Calculated properties

Q: What does r²SCAN give for Ba7 O19 W4 (C2/m)?
A: The incompressibility is 94 GPa.

Q: What does r2SCAN+rVV10 give for Pb2As2Te5 (P-3m1)?
A: The incompressibility is 39 GPa.

Task: estimate the r²SCAN result for Al1 La3 Pd3 (Cmcm).
Answer: incompressibility 74 GPa

Task: estimate the r²SCAN result for Nb4Au (R-3m).
Answer: incompressibility 181 GPa

Task: estimate the r²SCAN result for Ba1 Sb2 Zn2 (Pnma).
Answer: incompressibility 46 GPa

Task: estimate the r²SCAN result for Cu1 Ge2 P3 (Cc).
Answer: incompressibility 90 GPa
Experimentally, Cu1 Ge2 P3 (alloy, F-43m) has a bulk modulus of 86.7 GPa.

Task: estimate the r²SCAN result for YCo3Ni2 (P6/mmm).
Answer: incompressibility 137 GPa

Task: estimate the r²SCAN result for Hf4In2CN (P-3m1).
Answer: incompressibility 146 GPa

Task: estimate the r2SCAN+U+rVV10 result for Fe2 O6 W1 (P4_2/mnm).
Answer: incompressibility 219 GPa

Q: What does r²SCAN give for La2 Ni1 Rh2 (Cmce)?
A: The incompressibility is 103 GPa.

Q: What does DFT-LDA give for B4 Sc1 (P4/mbm)?
A: The incompressibility is 192 GPa.

Task: estimate the r²SCAN result for Be8 Cd15 O24 Pd1 (P1).
Answer: incompressibility 136 GPa

Task: estimate the GGA-PBEsol result for La3 Ni4 Si4 (Immm).
Answer: incompressibility 113 GPa

Task: estimate the r2SCAN+rVV10 result for Au3 Ba3 Zn1 (C2/m).
Answer: incompressibility 36 GPa

Task: estimate the r²SCAN result for Mg2PtSi (P63/mmc).
Answer: incompressibility 109 GPa

Task: estimate the r2SCAN+rVV10 result for Nb2 S1 (P4/nmm).
Answer: incompressibility 101 GPa

Q: What does r2SCAN+rVV10 give for ZnC6O3NH14Cl (P-1)?
A: The incompressibility is 15 GPa.

Task: estimate the r²SCAN result for Ca4RhZn (F-43m).
Answer: incompressibility 33 GPa

Q: What does r²SCAN give for In1 Ti2 W1 (P4/mmm)?
A: The incompressibility is 145 GPa.

Q: What does r2SCAN+U give for Ba2VO4 (I4/mmm)?
A: The incompressibility is 101 GPa.

Task: estimate the r²SCAN result for Al1 C4 Ti3 (Pm-3m).
Answer: incompressibility 246 GPa

Task: estimate the r²SCAN result for Bi1 Ge2 Sr2 (P4/mbm).
Answer: incompressibility 45 GPa

Q: What does GGA-PBEsol give for Ag2 Lu1 (I4/mmm)?
A: The incompressibility is 97 GPa.

Q: What does r²SCAN give for Nb3 Pd1 (Cmmm)?
A: The incompressibility is 187 GPa.

Task: estimate the r2SCAN+rVV10 result for Tc1 U2 (Fmmm).
Answer: incompressibility 203 GPa

Task: estimate the r²SCAN result for La1 Ru1 Si2 (P2_1/m).
Answer: incompressibility 125 GPa

Task: estimate the r²SCAN result for La1 Nb8 O14 (Pbam).
Answer: incompressibility 202 GPa

Task: estimate the r2SCAN+U result for CrVW2O8 (C2/m).
Answer: incompressibility 243 GPa

Q: What does r²SCAN give for Al1 Mn2 Pd4 Sn1 (R-3m)?
A: The incompressibility is 145 GPa.

Q: What does r2SCAN+rVV10 give for Li2PdSn (F-43m)?
A: The incompressibility is 75 GPa.

Task: estimate the r2SCAN+rVV10 result for Ge1 Pd1 Y2 (P2_1/m).
Answer: incompressibility 89 GPa

Q: What does r2SCAN+rVV10 give for Bi2 Li1 Pd1 (P-3m1)?
A: The incompressibility is 47 GPa.